Calculated properties

At the DFT (PBEsol) level, cubic AlAs shows a Poisson's ratio (Voigt–Reuss–Hill average) of 0.270, a polycrystalline P-wave velocity of 5.817 km s⁻¹, a transverse sound velocity vt of the polycrystalline aggregate of 3.267 km s⁻¹ and a ΘD (elastic) of 381.1 K. In experiments on it, the Poisson's ratio is 0.27, the longitudinal speed of sound is 5.7 km/s (approximate, derived from GaAs/AlAs superlattice line frequencies with elastic model, along growth axis, Raman folded acoustic phonons) and the Debye temperature is 417 K (sphalerite).
At the DFT (PBEsol) level, pyrite-type RhSe2 shows a Poisson's ratio (Voigt–Reuss–Hill average) of 0.309, a polycrystalline P-wave velocity of 5.158 km s⁻¹, a transverse sound velocity vt of the polycrystalline aggregate of 2.713 km s⁻¹ and a ΘD (elastic) of 345.2 K.
According to DFT (PBEsol), α-Sn (Fd-3m) has a Poisson's ratio (Voigt–Reuss–Hill average) of 0.281, a Vickers hardness HV from an empirical formula of 3.287 GPa, a polycrystalline P-wave velocity of 3.549 km s⁻¹, a transverse sound velocity vt of the polycrystalline aggregate of 1.960 km s⁻¹ and a ΘD (elastic) of 199.2 K. As measured, it has a Debye temperature of 210 K (gray, calorimetric, low-temperature limit). As measured, Sn (I41/amd) has a Poisson's ratio of 0.36, a Vickers hardness of 0.0647 GPa (polycrystal, load 0.49 N, 298 K, Vickers microhardness), a longitudinal speed of sound of 3.43 km/s and a transverse speed of sound of 1.67 km/s (293 K, isotropic solid).
At the optB88-vdW level, cubic PbF2 shows a Poisson's ratio (Voigt–Reuss–Hill average) of 0.346, a polycrystalline P-wave velocity of 3.844 km s⁻¹, a transverse sound velocity vt of the polycrystalline aggregate of 1.864 km s⁻¹ and a ΘD (elastic) of 238.4 K. As measured, it has a Poisson's ratio of 0.333 (fluorite, single crystal, 300 K, Hill average of single-crystal constants, ultrasonic pulse), a longitudinal speed of sound of 3.43 km/s (fluorite, polycrystal), a transverse speed of sound of 1.717 km/s (fluorite, 300 K, Hill average of single-crystal elastic constants, ultrasonic pulse) and a Debye temperature of 221.2 K (fluorite, single crystal, 300 K, from elastic constants, from Hill average velocities, ultrasonic pulse).
According to DFT (PBE), rock-salt NaBr has a Poisson's ratio (Voigt–Reuss–Hill average) of 0.258, a polycrystalline P-wave velocity of 3.340 km s⁻¹, a transverse sound velocity vt of the polycrystalline aggregate of 1.907 km s⁻¹ and a ΘD (elastic) of 209.3 K. Experimentally, it has a Poisson's ratio of 0.27 (single crystal, 300 K, isotropic average of handbook single-crystal elastic constants), a longitudinal speed of sound of 3.33 km/s (298 K), a transverse speed of sound of 1.912 km/s (NaCl structure, polycrystal, derived from elastic constants and density, VRH average) and a Debye temperature of 224 K (NaCl structure, 298 K, from elastic constants).
At the PET-OMAD-S (machine-learned potential) level, CuZn (R-3m) shows a Poisson's ratio (Voigt–Reuss–Hill average) of 0.383. In experiments on CuZn (Pm-3m), the Poisson's ratio is 0.356 (298 K, adiabatic, Hill average of single-crystal elastic constants, ultrasonic).
According to DFT (PBEsol), cubic Laves phase Pt2La has a Poisson's ratio (Voigt–Reuss–Hill average) of 0.309, a polycrystalline P-wave velocity of 4.165 km s⁻¹, a transverse sound velocity vt of the polycrystalline aggregate of 2.192 km s⁻¹ and a ΘD (elastic) of 271.8 K. Measurements on Pt2La (Fd-3m) find a Debye temperature of 236 K.
According to DFT (PBEsol), antifluorite Rb2Se (Fm-3m) (at 1 GPa) has a Poisson's ratio (Voigt–Reuss–Hill average) of 0.342, a polycrystalline P-wave velocity of 2.887 km s⁻¹, a transverse sound velocity vt of the polycrystalline aggregate of 1.416 km s⁻¹ and a ΘD (elastic) of 139.0 K.
At the DFT (PBEsol) level, half-Heusler InLiGe shows a Poisson's ratio (Voigt–Reuss–Hill average) of 0.199, a polycrystalline P-wave velocity of 4.326 km s⁻¹, a transverse sound velocity vt of the polycrystalline aggregate of 2.652 km s⁻¹ and a ΘD (elastic) of 317.3 K.
According to DFT-LDA, rock-salt PbTe (Fm-3m) has a Poisson's ratio (Voigt–Reuss–Hill average) of 0.249, a polycrystalline P-wave velocity of 3.219 km s⁻¹, a transverse sound velocity vt of the polycrystalline aggregate of 1.862 km s⁻¹ and a ΘD (elastic) of 193.1 K. Experimentally, it has a Poisson's ratio of 0.28 (300 K, from measured sound speeds, ultrasonic pulse-echo), a longitudinal speed of sound of 2900 m/s, or 2.9 km/s (NaCl type), a transverse speed of sound of 1559 m/s and a Debye temperature of 130 K (calorimetric, average over 20-260 K).
At the DFT (PBEsol) level, C15 Ir2La shows a Poisson's ratio (Voigt–Reuss–Hill average) of 0.334, a polycrystalline P-wave velocity of 4.342 km s⁻¹, a transverse sound velocity vt of the polycrystalline aggregate of 2.166 km s⁻¹ and a ΘD (elastic) of 273.2 K.
At the DFT-LDA level, AlN (F-43m) shows a Poisson's ratio (Voigt–Reuss–Hill average) of 0.255, a Vickers hardness HV from an empirical formula of 18.69 GPa, a polycrystalline P-wave velocity of 10.66 km s⁻¹, a transverse sound velocity vt of the polycrystalline aggregate of 6.114 km s⁻¹ and a ΘD (elastic) of 930.0 K. As measured, AlN (P63mc) has a Poisson's ratio of 0.237 (ceramic, sintered, 4-6 um grains, 1-2% voids), a Vickers hardness of 1180 kgf/mm² (ceramic, 298 K, conventionally sintered bulk, micro Vickers indentation), a longitudinal speed of sound of 10400 m/s (single crystal, thickness extensional mode) and a Debye temperature of 950 K. As measured, AlN (wurtzite, P63mc) has a transverse speed of sound of 6333 m/s, or 6.333 km/s.
At the r2SCAN meta-GGA level, Ag7Li (Fm-3m) shows a Poisson's ratio (Voigt–Reuss–Hill average) of 0.336, a polycrystalline P-wave velocity of 3.812 km s⁻¹, a transverse sound velocity vt of the polycrystalline aggregate of 1.894 km s⁻¹ and a ΘD (elastic) of 246.1 K.
According to DFT-LDA, LiI (Fm-3m) has a Poisson's ratio (Voigt–Reuss–Hill average) of 0.228, a polycrystalline P-wave velocity of 3.284 km s⁻¹, a transverse sound velocity vt of the polycrystalline aggregate of 1.949 km s⁻¹ and a ΘD (elastic) of 221.1 K. Experimentally, LiI (Fm-3m) has a Poisson's ratio of 0.261 (rock salt, single crystal, 295 K, Hill average of single-crystal constants, ultrasonic pulse), a longitudinal speed of sound of 2.844 km/s (NaCl structure, polycrystal, derived from elastic constants and density, VRH average), a transverse speed of sound of 1.609 km/s (NaCl structure, polycrystal, derived from elastic constants and density, VRH average) and a Debye temperature of 178 K (rocksalt, from elastic constants, low-temperature limit).
At the DFT (PBEsol) level, rock-salt SnTe (Fm-3m) shows a Poisson's ratio (Voigt–Reuss–Hill average) of 0.229, a polycrystalline P-wave velocity of 3.708 km s⁻¹, a transverse sound velocity vt of the polycrystalline aggregate of 2.197 km s⁻¹ and a ΘD (elastic) of 231.2 K. As measured, it has a Poisson's ratio of 0.267 (isotropic average of measured elastic constants), a longitudinal speed of sound of 3250 m/s (ultrasonic pulse echo), a transverse speed of sound of 1838 m/s and a Debye temperature of 130 K (calorimetric, thermodynamic Debye temperature).
At the DFT (PBEsol) level, rock-salt RbBr (Fm-3m) shows a Poisson's ratio (Voigt–Reuss–Hill average) of 0.287, a polycrystalline P-wave velocity of 2.604 km s⁻¹, a transverse sound velocity vt of the polycrystalline aggregate of 1.424 km s⁻¹ and a ΘD (elastic) of 138.0 K. Experimentally, it has a Poisson's ratio of 0.297 (rock salt, single crystal, 300 K, Hill average of measured single-crystal constants, ultrasonic pulse), a longitudinal speed of sound of 2.59 km/s (at 298 K), a transverse speed of sound of 1.403 km/s (isotropic speed) and a Debye temperature of 131 K (calorimetric, limit T to 0 K).
According to DFT (PBEsol), AlSb (F-43m) (uniaxial [111] strain of +2.25%) has a Poisson's ratio (Voigt–Reuss–Hill average) of 0.259, a polycrystalline P-wave velocity of 4.620 km s⁻¹, a transverse sound velocity vt of the polycrystalline aggregate of 2.635 km s⁻¹ and a ΘD (elastic) of 282.1 K. As measured, unstrained AlSb (F-43m) has a Poisson's ratio of 0.26 (polycrystal, 298 K), a longitudinal speed of sound of 4.85 km/s (298 K), a transverse speed of sound of 2.84 km/s and a Debye temperature of 292 K.
At the DFT (PBE) level, Zn2Nb (Fd-3m) shows a Poisson's ratio (Voigt–Reuss–Hill average) of 0.229, a polycrystalline P-wave velocity of 5.974 km s⁻¹, a transverse sound velocity vt of the polycrystalline aggregate of 3.543 km s⁻¹ and a ΘD (elastic) of 474.6 K.
According to DFT (PBEsol), Li2O (Fm-3m) has a Poisson's ratio (Voigt–Reuss–Hill average) of 0.166, a polycrystalline P-wave velocity of 9.379 km s⁻¹, a transverse sound velocity vt of the polycrystalline aggregate of 5.936 km s⁻¹ and a ΘD (elastic) of 970.7 K.
According to DFT (PBEsol), CsCl-type AlIr has a Poisson's ratio (Voigt–Reuss–Hill average) of 0.298, a polycrystalline P-wave velocity of 5.444 km s⁻¹, a transverse sound velocity vt of the polycrystalline aggregate of 2.922 km s⁻¹ and a ΘD (elastic) of 409.3 K.